{"formula": "V3Si4C7", "sg": "R3m", "case": "at 7.5 GPa", "xc": "GGA-PBEsol", "volume [Å^3/atom]": 10.4}
{"formula": "Ga2AlN2P", "sg": "P3m1", "case": "at 5 GPa", "xc": "GGA-PBEsol", "volume [Å^3/atom]": 13.2}
{"formula": "In6N2P3Sb", "sg": "Pm", "xc": "r²SCAN", "volume [Å^3/atom]": 23.1}
{"formula": "cubic Ni", "sg": "Fm-3m", "xc": "GGA-PBEsol", "volume [Å^3/atom]": 10.4, "lab value": "volume = 10.94 Å³/atom (293 K, diffraction)"}
{"formula": "orthorhombic Sc2Ti2BiSb", "sg": "Cmcm", "xc": "MACE-MPA-0 (machine-learned potential)", "volume [Å^3/atom]": 21.5}
{"formula": "rhombohedral TiVMo2O6", "sg": "R3", "xc": "PET-OMat-S (machine-learned potential)", "remark": "doubtful: it relaxed to a cell whose proportions differ from the given one's by over 8%", "volume [Å^3/atom]": 11.8}
{"formula": "monoclinic Co6Cu", "sg": "C2/m", "xc": "MACE-MPA-0 (machine-learned potential)", "volume [Å^3/atom]": 11.1}
{"formula": "orthorhombic Ru5CoPd3Pt", "sg": "Pmm2", "xc": "GGA-PBEsol", "volume [Å^3/atom]": 13.6}
{"formula": "orthorhombic Zn3SeTe2", "sg": "C222", "xc": "r²SCAN", "volume [Å^3/atom]": 24.1}
{"formula": "K4Mg2SnSi", "sg": "Amm2", "xc": "GGA-PBEsol", "volume [Å^3/atom]": 35.8}
{"formula": "GaAl2Bi3", "sg": "P3m1", "xc": "GGA-PBEsol", "volume [Å^3/atom]": 31.9}
{"formula": "cubic NbCo4Pt", "sg": "F-43m", "case": "(001) plane strained biaxially by +1.5%", "xc": "PET-OMat-S (machine-learned potential)", "volume [Å^3/atom]": 12.8}
{"formula": "antiperovskite Ti3InN", "xc": "LDA", "volume [Å^3/atom]": 14.0}
{"formula": "tetragonal ZrGa3", "sg": "I4/mmm", "xc": "MS2", "volume [Å^3/atom]": 16.9, "lab value": "volume = 17.21 Å³/atom (diffraction)"}
{"formula": "trigonal GeC", "sg": "P3m1", "xc": "PET-OMat-S (machine-learned potential)", "volume [Å^3/atom]": 12.2}
{"formula": "tetragonal LiAg2TaSe4", "sg": "I-4", "xc": "SG4", "volume [Å^3/atom]": 25.1}